Simulation summary

PBE run on KRbCu2O3 (space group R-3m) (remark: without LO-TO splitting) finished: highest zone-center phonon frequency = 700 cm⁻¹
PBEsol run on HfSeTe, two-dimensional crystal, +3% in-plane biaxial strain (remark: without LO-TO splitting) finished: highest zone-center phonon frequency = 198 cm⁻¹
PET-OMat-S+D3(BJ) (machine-learned potential) run on In4BP3Sb2 (space group Cm) (remark: without LO-TO splitting) finished: highest zone-center phonon frequency = 647 cm⁻¹
GFN1-xTB (tight binding) run on In5Ga2SbAs6 (space group R3m) (remark: without LO-TO splitting) finished: highest zone-center phonon frequency = 252 cm⁻¹
GFN1-xTB (tight binding) run on W3ReS2Se6 (space group P3m1) (remark: doubtful: it relaxed to a cell whose proportions differ from the given one's by over 8%; without LO-TO splitting) finished: highest zone-center phonon frequency = 412 cm⁻¹
PBEsol run on CaH2 (space group Fm-3m) (remark: without LO-TO splitting) finished: highest zone-center phonon frequency = 938 cm⁻¹
PBE run on AlTaO4 (space group I-4m2) (remark: without LO-TO splitting) finished: highest zone-center phonon frequency = 710 cm⁻¹
EAM (force field) run on Pd2NiAg2Cu7 (space group Pmm2) (remark: without LO-TO splitting) finished: highest zone-center phonon frequency = 239 cm⁻¹
Stillinger-Weber (force field) run on Zn2STe (space group P3m1), at 0.5 GPa (remark: without LO-TO splitting) finished: highest zone-center phonon frequency = 421 cm⁻¹
PBEsol run on hexagonal Na3Sb (space group P63/mmc) (remark: without LO-TO splitting) finished: highest zone-center phonon frequency = 198 cm⁻¹
PET-OMat-S+D3(BJ) (machine-learned potential) run on wurtzite InP (space group P63mc) (remark: without LO-TO splitting) finished: highest zone-center phonon frequency = 328 cm⁻¹ [experimental value: InP (zinc blende, F-43m): highest zone-centre phonon = 305 cm⁻¹ (single crystal, 300 K, Raman scattering)]
PBEsol run on LaSO (space group Cmce), under uniaxial strain of -0.75% in the [100] direction (remark: without LO-TO splitting) finished: highest zone-center phonon frequency = 502 cm⁻¹ [experimental value: unstrained LaSO (Cmce): highest zone-centre phonon = 498 cm⁻¹ (powder, Raman)]